DFT results

α-Br₃CsPb was studied in GW (G0W0@PBE), where its computed direct band gap equals 2.369 eV. Within HSE06@PBE, orthorhombic AlGaMgO₄ [Imma, orthorhombic] is found to have a computed direct band gap of 5.693 eV. Within GW (G0W0@PBE), trigonal GeSi₂ [P3m1, trigonal] ([0001] axis strained uniaxially by -1%) is found to have a computed direct band gap of 1.586 eV. MgSnN2 [P3m1] (on the lattice of MgGeN2) was studied in HSE06, where its computed direct band gap equals 1.396 eV. Measurements on unstrained MgSnN2 (alloy, Fm-3m) find a band gap of 2.3 eV. trigonal ordered Cd₀.₅Zn₀.₅S [P3m1, trigonal] ((0001)-plane biaxial strain: +4.5%, cell clamped out of plane) was studied in GLLB-SC, where its computed direct band gap equals 2.343 eV. orthorhombic ordered Mg₀.₅Zn₀.₅O [Pmn2₁, orthorhombic] ((001) biaxial strain, ε = +1.6%) was studied in PBE, where its computed direct band gap equals 1.802 eV. In experiments on Mg0.5Zn0.5O (alloy, P63mc), the band gap is 4.5 eV (film). Within LDA, cubic BN [F-43m, cubic] is found to have a computed direct band gap of 8.839 eV. Experiment gives BN (hexagonal (layered), P63/mmc) a smallest direct gap of 6.42 eV (film, 300 K, photocurrent excitation spectroscopy). Within PBEsol, Si clathrate VIII (at 1.5 gigapascals) is found to have a computed direct band gap of 1.377 eV. Experiment gives Si (phase not stated) at ambient pressure a smallest direct gap of 3.4 eV (4.2 K, at Γ point). InNO4 [P3121] was studied in HSE06@PBE, where its computed direct band gap equals 4.017 eV. CdMg2O3 [I-4m2] was studied in HSE06@PBE, where its computed direct band gap equals 2.868 eV. trigonal ordered Sc₀.₅Ga₀.₅N [P3m1, trigonal] ((11-20)-plane biaxial strain: +4.5%, cell clamped out of plane) was studied in HSEsol, where its computed direct band gap equals 2.775 eV. orthorhombic GeO₆Si₂ [C222, orthorhombic] ((100) biaxial strain, ε = -2%) was studied in PBEsol, where its computed direct band gap equals 4.812 eV.